Calculated properties

compound, symmetry, case, expt., functional, remark, result
cupric molybdate, Cmcm, "+2.4% [100] uniaxial strain, lateral dimensions fixed", -, GW (G0W0@HSE06), -, calculated electronic band gap 5.06 eV
Rh₄PdSi₂, R-3m, -, -, MACE-MPA-0 (machine-learned potential), -, incompressibility 194 GPa
Mn₁₆SnGe, C2/m, +2.4% uniaxial strain parallel to [010], -, PET-OMat-S (machine-learned potential), -, cell volume per atom 11.6 Å^3/atom
Cs8SeSTe2, P2/m, -, -, HSE06, -, calculated electronic band gap 2.55 eV
MnFeCo₂₀Pd₂, Amm2, -, -, SevenNet-0 (machine-learned potential), -, lowest zone-centre optic mode frequency (negative when imaginary) -50.44 cm-1
PtInSi, P4/nmm, "+1.5% [110] uniaxial strain, lateral dimensions fixed", -, MACE-MPA-0 (machine-learned potential), -, E(ε) − E(0) 1.897 meV atom⁻¹; uniaxial stress (tension positive) 2.103 GPa
TaCr₃Al₂C₂, P3m1, -, -, HSE06, -, lowest zone-centre optic mode frequency (negative when imaginary) 93.89 cm-1
Cs₂LiRhF₆, Fm-3m, -, -, r2SCANh, -, calculated smallest direct gap 3.692 eV; optical transition energy (median) 14.48 eV
C₆H₁₈B₃Cl₆N₃Pb₃, R3c, -, -, HSE06+D3(BJ), -, cell volume per atom 13.9 Å^3/atom
C₆Al₂Cl₁₀N₂Se₄, P-1, -, -, r2SCAN+D3(BJ), -, calculated density 2.458 g/cm^3; average nearest-neighbor distance ⟨dNN⟩ 1.787 angstrom; unit cell dimension a 7.056 angstrom; cell length b 7.292 angstrom; c-axis lattice parameter 11.79 angstrom; Se-site bond distance averaged over the first neighbor shell 1.796 angstrom
PbMoF6, R-3, -, -, CHGNet 0.3.0 (machine-learned potential), -, VRH shear modulus G 11.44 GPa; VRH-averaged elastic modulus E 25.95 GPa; C11 23.51 GPa; C12 -2.28 GPa; C13 11.46 GPa; C33 29.11 GPa
palmierite-type Ba3Nb2O8, R-3m, "+1% biaxial strain in the (0001) plane, other dimensions held", -, mTASK, -, calculated smallest direct gap 6.462 eV
double perovskite Ca₂LaNbO₆, -, -, -, revTPSS, -, calculated smallest direct gap 3.514 eV
magnesium dicarbide, P4₂/mnm, +0.8% equibiaxial strain in (001), -, HSE06, -, calculated smallest direct gap 4.046 eV; optical transition energy (median) 8.329 eV; E(ε) − E(0) 1.091 meV atom⁻¹; mean in-plane normal stress in the tension-positive convention 1.762 GPa
PbRuO₃, Pnma, P = 2 GPa, -, HSE06, -, calculated electronic band gap 0.00 eV
VFe₃, Pm-3m, -, -, MACE-MPA-0 (machine-learned potential), -, C11 86.54 GPa; C12 103.8 GPa; C44 106.9 GPa
Sr₃SiO, Imma, +0.5% equibiaxial strain in (100), unstrained Sr3SiO (Pnma): volume 25.54 Å³/atom (diffraction), HSE06, -, cell volume per atom 25.8 Å^3/atom
Sr₂ZrPbO₆, P2₁/c, -, -, PBEsol, -, cell volume per atom 14.1 Å^3/atom
kesterite-type Cu₂ZnGeTe₄, -, +0.5% uniaxial strain parallel to [001], -, HSE06, -, calculated electronic band gap 0.56 eV
niobium(IV) selenide, P6₃/mmc, -, NbSe2 (P-6m2): volume 22.24 Å³/atom (diffraction), r2SCAN+D3(BJ), -, cell volume per atom 21.7 Å^3/atom
Sc4RhPt2Pd, R-3m, -, -, r²SCAN, -, formation enthalpy -1.17 eV per atom
SrGaSiH, P3m1, +1.2% equibiaxial strain in (10-10), -, SOGGA, -, lowest zone-centre optic mode frequency (negative when imaginary) 130.3 cm-1
Sc2RuNi, P4/mmm, -, -, PBEsol+SOC, -, density of states N(E) averaged over approximately EF ± 0.2 eV 0.374 states/eV per atom
Zr₃Rh, Pm-3n, in the Nb₃Rh lattice, "unstrained Zr3Rh (amorphous): Debye temperature 191 K (calorimetric, low-temperature specific heat)", PBEsol, -, polycrystalline Poisson's ratio ν (Hill average) 0.417; polycrystalline longitudinal elastic wave velocity vl 5.543 km s⁻¹; polycrystalline shear wave velocity 2.096 km s⁻¹; Debye temperature derived from elastic moduli 277.4 K
Be2Hg3S4Se, Imm2, -, -, MACE-MPA-0 (machine-learned potential), -, incompressibility 57 GPa
C2H2N2O, Pnma, -, -, B1WC, -, calculated electronic band gap 5.35 eV
Ba₂LaTaO₆, R-3, -0.75% uniaxial strain parallel to [1-100], -, BEEF-vdW, doubtful, electron effective mass 0.87 m₀
Nb5C4N, R-3m, at 5 GPa, -, r²SCAN, -, volume change -1.556 %
In2AlNAs2, P-3m1, -, -, OFR2, -, formation enthalpy 0.00 eV per atom
InGaF6, R-3, -, -, HSE06, -, calculated electronic band gap 6.85 eV
Be₄HgTe₅, I-4m2, -, -, WC, -, electron effective mass 0.62 m₀
SrPdBi₂O₆, R3, -, -, LDA, -, cell volume per atom 14.4 Å^3/atom